Calculated properties

monoclinic TlCl₃ [C2/m] was studied in r2SCAN+rVV10, where its shear modulus μ equals 7 GPa and its Young's modulus equals 19 GPa.
monoclinic Ti₂₉S₃₀ [Cm] was studied in GGA-PBEsol, where its shear modulus μ equals 107 GPa and its Young's modulus equals 258 GPa.
cubic BiTe [Fm-3m] was studied in r2SCAN+rVV10, where its formation energy equals -0.07 eV/atom. Experimentally, BiTe (P-3m1) has a formation enthalpy of -34 kJ/mol (298 K, EMF of concentration cells).
Within a learned potential, on slabs that it relaxed and DFT didn't, Cu3PSe4 [P-43m] is found to have a Wulff-averaged surface energy from slabs optimized by a machine learning interatomic potential without DFT relaxation of 0.40 J m-2, a surface area share of the dominant form in the equilibrium morphology (slabs relaxed by ML potential, not DFT) of 72 %, a flatness of the equilibrium crystal shape from slabs relaxed with a machine-learning potential rather than DFT of 1, an equilibrium crystal shape (ECS) elongation from MLFF-relaxed slabs without DFT relaxation of 1 and a Wulff shape sphericity (MLIP-relaxed slabs, no DFT relaxation) of 0.90.